Task: estimate the r²SCAN result for rubidium auride in Pnma.
Answer: net moment 0.00 μB/atom

Q: What does r²SCAN give for Rh3YB2 in P6/mmm?
A: The energy of formation is -0.77 eV/atom.

Q: What does PBEsol give for CrB-type HfAl in Cmcm?
A: The energy of formation is -0.40 eV/atom.
Experiment gives HfAl (Cmcm) a formation enthalpy of -79.79 kJ/mol (direct synthesis calorimetry).

Q: What does HSE06 give for GaPbI5 in P4/n?
A: The theoretical least direct gap is 2.49 eV.